Q: What does r2SCAN+rVV10 give for ZrHf5N6 (#10)?
A: The density of states within about 0.4 eV of the Fermi level is 0.282 states/eV per atom.

Q: What does DFT-LDA give for the TiP(11-20) surface (#194) (5.2 Å film)?
A: The work function is 4.6 eV.

Q: What does DFT (PBEsol) give for the ordered Sn0.5Ge0.5O2(010) surface (#65) (6.6 Å film) (remark: doubtful: it includes the strain energy of another functional's geometry)?
A: The surface energy is 1.0 J/m².

Task: estimate the PBE+D3(BJ) result for Pt3Se4Te2 (P3m1).
Answer: formation energy -0.4 eV per atom

Task: estimate the DFT (PBEsol) result for TiNbH4 (R-3m).
Answer: density of states within about 0.4 eV of the Fermi level 0.386 states/eV per atom

Q: What does PET-MAD-S 1.6 (machine-learned potential) give for ordered Hf0.5Ti0.5GeO4 (#71)?
A: The highest zone-centre vibration of the computed cell is 839.4 cm⁻¹ and the energy of mixing from TiGeO4 and HfGeO4 in the Cmmm structure is 5.677 meV/atom.

Q: What does PBEsol+D3(BJ) give for the lonsdaleite Ge(11-20) surface (4.0 Å film, hydrogen-capped)?
A: The ionization energy is 5.3 eV.

Task: estimate the SevenNet-l3i5 (machine-learned potential) result for cubic HgTe (#216).
Answer: shear modulus (Hill average) 12.03 GPa, Young's modulus (Hill average) 32.21 GPa, elastic constant C11 42.10 GPa, elastic constant C12 29.03 GPa, elastic constant C44 18.08 GPa and Poisson's ratio (Hill average) 0.339
In the lab, it shows a shear modulus of 14.6 GPa (290 K, Hill average from single-crystal stiffnesses), a Young's modulus of 39.4 GPa (290 K, Hill average from single-crystal stiffnesses), a C11 of 53.6 GPa (cubic), a C12 of 38.1 GPa (zincblende, 290 K), a C44 of 20.4 GPa (single crystal, 290 K) and a Poisson's ratio of 0.344 (isotropic average of measured elastic constants).

Task: estimate the DFT (PBEsol) result for the NbTiO4(100) surface (#119) (7.8 Å film).
Answer: work function 3.9 eV

Task: estimate the DFT (PBE) result for chalcopyrite CdSiAs2.
Answer: formation energy -0.1 eV per atom
In the lab, CdSiAs2 (I-42d) shows a formation enthalpy of -74.5 kJ/mol.

Q: What does DFT (PBE) give for neutral Zr_Ba in cubic ZrBaO3 (40-atom cell)?
A: The calculated widest gap near the Fermi level is 2.866 eV and the calculated gap between filled and empty levels is 0.000 eV.
In the lab, undoped ZrBaO3 (Pm-3m) shows a band gap of 4.97 eV (powder, 295 K, diffuse reflectance).

Q: What does DFT-LDA give for Sc2Ge2S5 (#164)?
A: The hole mass (harmonic mean over directions) is 0.663 m_e.

Q: What does DFT (PBEsol) give for the ordered SrZr0.5Ti0.5O3(100) surface (#87) (8.4 Å film)?
A: The ionization energy is 6.1 eV.

Q: What does DFT (PBE) give for Pd_Ru in NiRuSi4 (#123) (1 in 4)?
A: The substitution energy is 0.1 eV.

Task: estimate the DFT (PBEsol) result for SnSi2 (#8).
Answer: shear modulus (Hill average) 43.18 GPa, Young's modulus (Hill average) 107.4 GPa, Poisson's ratio (Hill average) 0.244, Vickers hardness (empirical estimate) 6.521 GPa, longitudinal speed of sound in a polycrystal 5.668 km/s and transverse speed of sound in a polycrystal 3.299 km/s

Q: What does DFT (PBE) give for CuInO2 (R3m)?
A: The lattice constant a is 3.481 Å, the lattice constant c is 16.34 Å, the density is 6.111 g/cm³, the mean distance to the nearest neighbour is 2.076 Å and the shortest distance between two atoms is 2.029 Å.

Task: estimate the DFT (PBEsol) result for P_C in AlTi2C MAX phase (1 in 8).
Answer: substitution energy 1.0 eV

Q: What does HSE03 give for a sheet of ZrSn2Se6?
A: The ionization energy is 6.4 eV.

Q: What does DFT (PBE) give for the SnNa4S4(001) surface (#114) (10.5 Å film)?
A: The ionization energy is 5.9 eV.

Q: What does DFT-LDA give for the Sb2Te3(010) surface (#71) (12.5 Å film) (remark: doubtful: it includes the strain energy of another functional's geometry)?
A: The surface energy is 0.4 J/m².

Q: What does DFT (PBEsol) give for the CoFeBeSi(110) surface (#216) (5.6 Å film) (remark: doubtful)?
A: The mean distance to the nearest neighbour is 2.273 Å, the distance between the film's outermost nuclei is 3.840 Å and the shortest distance between two atoms is 2.257 Å.

Task: estimate the DFT (PBE) result for Bi_Ge (next to 1 Si and 3 Sn) in SnSi2Ge3 (#156) (1 in 12) (remark: doubtful).
Answer: density of states within about 0.4 eV of the Fermi level 0.180 states/eV per atom

Task: estimate the PET-OMat-S (machine-learned potential) result for ordered Zn0.5Cd0.5Te (#115).
Answer: shear modulus (Hill average) 17.12 GPa, Young's modulus (Hill average) 44.67 GPa, energy of mixing from CdTe and ZnTe in the F-43m structure 9.596 meV/atom, Poisson's ratio (Hill average) 0.304, longitudinal speed of sound in a polycrystal 3.335 km/s and transverse speed of sound in a polycrystal 1.768 km/s

Task: estimate the DFT (PBE) result for CdSr (#221).
Answer: density of states within about 0.4 eV of the Fermi level 0.754 states/eV per atom, Drude plasma energy (mean over directions) 4.774 eV and resistivity times mean free path, ρλ (mean over directions) 14.94 10⁻¹⁶ Ω m²

Q: What does rev-vdW-DF2 give for GeBiSbTe4 (#160)?
A: The lattice constant a is 4.320 Å and the lattice constant c is 41.36 Å.

Task: estimate the r2SCAN meta-GGA result for neutral V_In (site 1 of 3) in Al2GaIn3P6 (#156) (36-atom cell, from the pure elements) (remark: doubtful: it includes the strain energy of another functional's geometry).
Answer: formation energy 4.4 eV

Q: What does DFT-LDA give for ordered PtS0.25SeTe0.75 (#156)?
A: The density of states within about 0.4 eV of the Fermi level is 0.335 states/eV per atom.

Q: What does DFT (PBEsol) give for a slab model of the (110) surface of AlCuNi (about 12 Å thick, with Ga for the outermost Al)?
A: The mean distance to the nearest neighbour is 2.424 Å, the height between the outermost atoms is 10.60 Å and the distance from a replaced site to the nearest atom of the rest of the film is 2.434 Å.

Task: estimate the PBE+D3 result for neutral Cu_Ag in CuAgAs2S2 (#31) (24-atom cell, from the pure elements) (remark: doubtful: it includes the strain energy of another functional's geometry).
Answer: formation energy -0.2 eV

Q: What does MACE-MPA-0 (machine-learned potential) give for B_C (next to 6 Ta) in Al2Ta3TiC2 (#156) (1 in 8)?
A: The substitution energy is 0.4 eV.

Task: estimate the DFT-LDA result for the AgLiCl2(11-20) surface (#160) (4.0 Å film) (remark: doubtful: it includes the strain energy of another functional's geometry).
Answer: surface energy 0.2 J/m²

Q: What does DFT (PBE) give for the chalcopyrite SnZnP2(110) surface (#122) (6.0 Å film)?
A: The electron affinity is 5.0 eV.
In experiments on SnZnP2 (chalcopyrite, I-42d), the electron affinity is 4.25 eV.